Computed values

| compound | symmetry | functional | V/N [A^3/atom] | measured |
|---|---|---|---|---|
| Ba3YWAs5 | P21/c | r²SCAN | 32 | - |
| Ga2O3 | Im-3m | r²SCAN | 11 | Ga2O3 (C2/m): volume = 10.44 Å³/atom (273 K, diffraction) |
| MgBeTe2 | P41212 | r2SCAN+rVV10 | 28 | - |
| Mo2Te3 | P-1 | r2SCAN+rVV10 | 23 | - |
| La2NiRuO6 | P21/c | r2SCANh | 12 | volume = 12.28 Å³/atom (diffraction) |
| LiCrTaS3 | Cm | r2SCAN+rVV10 | 16 | - |
| fluorite-type SrBr2 | - | r²SCAN | 34 | SrBr2 (P4/n): volume = 32.08 Å³/atom (diffraction) |
| BaHg2(AsO4)2 | P21/c | r²SCAN | 17 | - |
| CrIr2Ag | Pmma | r²SCAN | 15 | - |
| Sr2CoSe4 | Pbcm | r²SCAN | 26 | - |
| Cu3In2Ga3P2S6 | P-4m2 | r2SCAN+rVV10 | 20 | - |
| TcAu2Tl5 | P3 | r²SCAN | 26 | - |
| Rh2Pd3Bi4 | P21/m | r2SCAN+rVV10 | 20 | - |
| Mn2O(PO4) | C2/c | r²SCAN | 11 | - |
| P2O5 | P21/m | r2SCAN+rVV10 | 12 | P2O5 (Pnma): volume = 11.69 Å³/atom (diffraction) |
| ordered W0.5Mo0.5N2 | P21 | r²SCAN | 10 | - |
| Ca2Au2O3 | Cmme | r²SCAN | 16 | - |
| Os2TiGe | Fm-3m | r²SCAN | 14 | - |
| Zn4InP5 | P-1 | r2SCAN+rVV10 | 20 | - |
| L12 Ni3Sn | Pm-3m | r²SCAN | 13 | volume = 13.03 Å³/atom (diffraction) |
| ScGeNbO6 | Pbca | r²SCAN | 10 | - |
| TaSbS4 | C2/m | r2SCAN+rVV10 | 23 | - |
| Lu6CdSnO12 | C2/c | HSE | 14 | - |
| CoNbF6 | P21/c | r2SCAN+U | 14 | - |
| Sc2MoO6 | Pbca | r²SCAN | 11 | - |
| Hf2CO2 | P21/m | r2SCAN+rVV10 | 12 | - |
| Zr3(P2S6)2S2 | C2/m | r2SCAN+rVV10 | 24 | - |
| Hf3NbC4 | R-3m | r²SCAN | 12 | - |
| BaAcMgNbO6 | F-43m | r²SCAN | 13 | - |
| Sr4O2(SO4)S | P1 | r²SCAN | 18 | - |
| YCu3Ge2 | P4/nmm | r²SCAN | 16 | - |
| La2NiSi | Amm2 | r²SCAN | 24 | - |